First-principles data

Crystal, Space group, Case, Method, Remark, Result, experiment
zirconium titanium nitride Zr2TiN3, P-3m1, -, WC, -, enthalpy of formation -2.16 eV/atom, -
alpha-lithium aluminium oxide, R-3m, ε_biax = -0.8% in the (11-20) plane, HSE06@PBE, -, calculated band gap Eg 8.41 eV, -
beta-caesium chloride, -, -, PET-OMAD-S (machine-learned potential), -, G_VRH 6.56 GPa; Hill-averaged Young's modulus 17.12 GPa; single-crystal elastic constant C11 33.13 GPa; single-crystal elastic constant C12 5.31 GPa; single-crystal elastic constant C44 3.76 GPa; Poisson's ratio (Voigt–Reuss–Hill average) 0.304, "CsCl (Pm-3m): shear modulus = 10.1 GPa, Young's modulus = 25 GPa; CsCl (cubic, Pm-3m): Poisson's ratio = 0.27 (polycrystal, 293 K)"
titanium tungsten germanide TiWGe4, P4/mmm, -, GGA-PBE, -, mean atomic volume 15.9 Å^3/atom, -
tungsten molybdenum carbide WMoC, P3m1, -, r²SCAN, -, enthalpy of formation -0.05 eV/atom, -
strontium diiodide, Fm-3m, -, HSE, -, calculated lowest direct bandgap 3.991 eV, -
vacancy-ordered double perovskite rubidium hexachlorostannate(IV), -, -, GW (G0W0 from PBE), -, calculated lowest direct bandgap 5.077 eV, "optical gap = 4.42 eV (powder, diffuse reflectance)"
NiAs-type SnCu, P63/mmc, +1.2% biaxial strain in the (0001) plane, GGA-PBEsol, -, electron-phonon resistivity at 300 K 5.9 μΩ·cm, -
beta-cristobalite silicon(IV) oxide, I-42d, ε_biax = -3% in the (001) plane, GGA-PBEsol, -, single-crystal elastic constant C33 94.98 GPa; single-crystal elastic constant C44 24.95 GPa; energy relative to the unstrained structure 3.624 meV/atom; average in-plane stress (tensile positive) -1.174 GPa; Poisson's ratio (Voigt–Reuss–Hill average) 0.088; isotropic aggregate VP 5.338 km s⁻¹, "unstrained SiO2 (amorphous): Poisson's ratio = 0.17 (glass), longitudinal speed of sound = 5970 m/s (fused silica)"
beryllium molybdate, F-43m, -, GGA-PBEsol, -, calculated band gap Eg 4.01 eV, -
tungsten hafnium silicide WHfSi, I4mm, -, GGA-PBEsol, -, enthalpy of formation -0.26 eV/atom, -
Ge1 Si1, P3m1, -, GGA-PBEsol, -, Debye temperature derived from elastic moduli 453.0 K, -
Be1 Cd1 S1 Se1, P3m1, -, PBEsol+D3(BJ), -, electron band mass 0.16 m0, -
Al1 P3 Sb2, I-4m2, -, GGA-PBEsol, without LO-TO splitting, highest phonon wavenumber at q = 0 (without LO–TO splitting) 423 cm^-1, -
gallium aluminum nitride GaAlN2, P4/mmm, -, PBE0@PBE, -, calculated lowest direct bandgap 4.158 eV, -
lithium fluoride Li2F, P-3m1, -, AM05, -, "near-Fermi-level density of states (DOS, window half-width ≈ 0.2 eV) 0.135 states/eV per atom", -
intermetallic RhCuAl, F-43m, -, DFT-LDA, -, mean atomic volume 14.4 Å^3/atom, -
lanthanum oxytelluride, I4/mmm, ε_biax = +1.5% in the (001) plane, GGA-PBEsol, doubtful, direction-averaged hole mass mh (harmonic mean) 0.504 m0, -
B2 ruthenium monoaluminide, Pm-3m, external pressure of 12 GPa, DFT-LDA, -, single-crystal elastic constant C44 163.4 GPa; Poisson's ratio (Voigt–Reuss–Hill average) 0.291; isotropic aggregate VP 7.404 km s⁻¹; S-wave velocity of the polycrystalline material 4.017 km s⁻¹; Debye temperature derived from elastic moduli 576.7 K, "RuAl (Pm-3m) at ambient pressure: Poisson's ratio = 0.28 (polycrystal, experimental column of Table 8)"
B1 hafnium(III) nitride, -, uniaxial [001] strain of +3%, r²SCAN, without LO-TO splitting, highest phonon wavenumber at q = 0 (without LO–TO splitting) 504 cm^-1, -
NaNCO, R3m, at 4 GPa, WC, -, calculated band gap Eg 4.53 eV, -
NiAl2, P-3m1, -, DFT-LDA, -, mean atomic volume 12.9 Å^3/atom, -
rock-salt CaSe, Fm-3m, -, WC, -, calculated lowest direct bandgap 2.846 eV, "smallest direct gap = 4.9 eV (NaCl type, single crystal, 2 K, direct gap at X point)"
rutile germanium(IV) oxide, -, ε_biax = -1.5% in the (001) plane, MACE-MPA-0 (machine-learned potential), -, energy relative to the unstrained structure 4.756 meV/atom; average in-plane stress (tensile positive) -5.432 GPa, -
cubic zinc monosulfide, -, -, PET-OMAD-S (machine-learned potential), -, "average lattice thermal conductivity at 300 K 44.22 W/m-K; isotopically pure lattice thermal conductivity κ_pure at 300 K, averaged over x, y and z 51.45 W/m-K", "thermal conductivity = 26.5 W/(m K) (zincblende, 273 K)"
niobium hafnium carbide Nb2HfC, P6_3/mmc, -, GGA-PBEsol, -, "near-Fermi-level density of states (DOS, window half-width ≈ 0.2 eV) 1.002 states/eV per atom", -
rock-salt strontium monosulfide, Fm-3m, "+1.5% equibiaxial strain in (001), other strain components zero", GGA-PBEsol, -, avg. NN distance rNN 2.984 Å; shortest Sr nearest-neighbour distance 2.984 Å; longest Sr bond length in the first coordination shell 3.029 Å, -
Al2 As1 Ga1 P2, P3m1, -, GGA-PBEsol, -, mean atomic volume 21.2 Å^3/atom, -
marcasite-type FeSe2, Pnnm, -, GW (G0W0 from PBE), -, calculated band gap Eg 0.69 eV, band gap = 1.0 eV (orthorhombic)
Br1 K1 O3, R3m, external pressure of 3 GPa, GGA-PBEsol, without LO-TO splitting, highest phonon wavenumber at q = 0 (without LO–TO splitting) 765 cm^-1, -
NaN3, R-3m, -, PET-OMat-S (machine-learned potential), -, enthalpy of formation -0.20 eV/atom, formation enthalpy = 21.25 kJ/mol (298 K)
hafnium titanium carbide HfTiC, R3m, -, PET-MAD-S 1.6 (machine-learned potential), -, lowest zone-center optical phonon frequency (negative if imaginary) 183.4 cm^-1, -